Calculated properties

triclinic Zn₂Ag₃CuSi₂S₈ (P1), -2% [010] uniaxial strain by B1WC → calculated band gap 2.44 eV
wurtzite cadmium telluride by hybrid DFT (HSE06) → calculated smallest direct gap 1.541 eV, hole mass (harmonic mean over directions) 0.271 m_e; vs expt.: CdTe (F-43m): hole mass 0.72 mₑ (of the heavy hole); CdTe (P63mc): band gap 1.47 eV (film, UV-Vis absorption)